Calculated properties

According to DFT-r2SCAN, Mn1 Pa2 Si4 in #38 has an atomic volume of 18 Å^3/atom.
According to r²SCAN+U, rhodium vanadate (RhVO₄) in #63 has an atomic volume of 12 Å^3/atom.
At the DFT-r2SCAN level, Au1 In1 Na2 in #63 shows an atomic volume of 25 Å^3/atom.
According to DFT-r2SCAN, B4 Co1 Ir3 La1 in #3 has an atomic volume of 12 Å^3/atom.
Experimentally, VO(AsO4) (P21/c) has a volume of 11.92 Å³/atom (298 K, diffraction). At the DFT-r2SCAN level, vanadyl arsenate (VO(AsO₄)) in #9 shows an atomic volume of 13 Å^3/atom.
According to r²SCAN+rVV10, Br2 I3 Ta1 in #2 has an atomic volume of 36 Å^3/atom.
According to r²SCAN+rVV10, TlTaOCl4 in C2/m has an atomic volume of 24 Å^3/atom.
According to DFT-r2SCAN, Ba4 Mg2 O11 Ta2 in #139 (spin polarisation off) has an atomic volume of 14 Å^3/atom.